Simulation summary

formula & symmetry & system & theory & remark & result & measured \\
\hline
GaAl2F9 & P4/mmm & - & PET-MAD-S 1.6+D3(BJ) (machine-learned potential) & - & volume 12.2 Å³/atom & - \\
rock-salt indium nitride & - & - & WC & - & volume 12.8 Å³/atom & InN (P63mc): volume = 15.39 Å³/atom (diffraction) \\
monoclinic LaScTa₂O₈ & Cm, monoclinic & under biaxial strain of +1% in the (001) plane & DFT-PBEsol & - & volume 13.5 Å³/atom & - \\
trigonal Mo₃VS₄Se₄ & P3m1, trigonal & +1% biaxial strain in (0001), no Poisson relaxation & PBE+D3(BJ) & - & density of states within about 0.4 eV of the Fermi level 0.142 states/eV per atom; spin polarisation near the Fermi level -21.48 %; largest spin moment on one atom 0.789 μB; energy relative to the unstrained cell 2.632 meV/atom; mean in-plane stress, positive in tension 2.328 GPa & - \\
L12 TaIr₃ & - & - & SevenNet-l3i5 (machine-learned potential) & - & shear modulus (Hill average) 114.2 GPa; Young's modulus (Hill average) 307.7 GPa; elastic constant C11 465.9 GPa; elastic constant C12 270.3 GPa; elastic constant C44 126.7 GPa; Poisson's ratio (Hill average) 0.347 & - \\
triclinic YTaBr₇Cl & P1, triclinic & - & PBE+D3(BJ) & doubtful & electron effective mass 1.82 m_e & - \\
orthorhombic ordered Si₀.₅Sn₀.₅ & Pmma, orthorhombic & - & DFT-r2SCAN & - & lowest optical phonon at the zone centre (negative if imaginary) 63.81 cm⁻¹ & - \\
rhombohedral ZrSi₆C₅Ge₂ & R3m, rhombohedral & - & DFT-PBE & doubtful: it includes the strain energy of another functional's geometry & formation energy 0.12 eV/atom & - \\
LiWO3 & Pm-3m & - & DFT-PBEsol & - & volume 11.5 Å³/atom & - \\
tetragonal Fe₆Cd₂CN & P4/mmm, tetragonal & - & SevenNet-0 (machine-learned potential) & - & elastic constant C44 46.22 GPa; Poisson's ratio (Hill average) 0.349; longitudinal speed of sound in a polycrystal 5.654 km/s; transverse speed of sound in a polycrystal 2.720 km/s; elastic Debye temperature 401.7 K & - \\
rhombohedral Ga₂NAs & R3m, rhombohedral & +0.75% shear deformation between [11-20] and [0001] & MACE-MPA-0 (machine-learned potential) & - & energy relative to the unstrained cell 0.096 meV/atom; shear stress 0.238 GPa & - \\
trigonal In₃PAsSb & P3m1, trigonal & - & WC & doubtful: it includes the strain energy of another functional's geometry & formation energy -0.13 eV/atom & - \\
germanium-IV & - & - & DFT-r2SCAN & doubtful: it includes the strain energy of another functional's geometry & energy relative to the Cmcm structure 60.97 meV/atom & - \\
orthorhombic HfZr₂TiO₈ & C222, orthorhombic & -0.8% strain applied along the [001] axis & DFT-PBEsol & - & energy relative to the unstrained cell 0.339 meV/atom; uniaxial stress, positive in tension -0.993 GPa & - \\
rhombohedral Li₂TaAsO₆ & R-3, rhombohedral & - & MACE-MPA-0 (machine-learned potential) & without LO-TO splitting & highest zone-center phonon 827 cm-1 & - \\
Tl-2201 (Tl-2201) & I4/mmm, tetragonal & - & DFT-PBE & - & volume 16.5 Å³/atom & Tl2Ba2CuO6 (Cmce): volume = 15.87 Å³/atom (diffraction) \\
CaMgCuS3 & P-6 & +3% uniaxial strain along [0001] & DFT-PBE & - & volume 21.5 Å³/atom & - \\
MnP-type nickel germanide & - & - & DFT-PBE & - & longest distance from Ni to its first shell of neighbours 2.824 Å & - \\
tetragonal KAg₂PS₄ & I-42m, tetragonal & - & PBEsol+D3 & - & theoretical smallest direct gap 1.314 eV & - \\
monoclinic Mg₃CdGe₄O₈ & Pm, monoclinic & - & DFT-r2SCAN & - & theoretical smallest direct gap 1.775 eV & - \\
rhombohedral Hf₃Si₃N₈ & R3, rhombohedral & - & revPBE & - & electron effective mass 1.00 m_e & - \\
rhombohedral Ga₂Al₂PAs₃ & R3m, rhombohedral & - & PET-MAD-S 1.6 (machine-learned potential) & - & formation energy -0.54 eV/atom & - \\
cubic perovskite YAlO3 & Pm-3m & - & PW91 & doubtful: it includes the strain energy of another functional's geometry & energy relative to the R-3c structure 103.3 meV/atom & - \\
tetragonal ordered Hf₀.₂₅Zr₀.₇₅Se₂ & P4/mmm, tetragonal & - & DFT-PBEsol & doubtful & density of states within about 0.4 eV of the Fermi level 0.454 states/eV per atom & - \\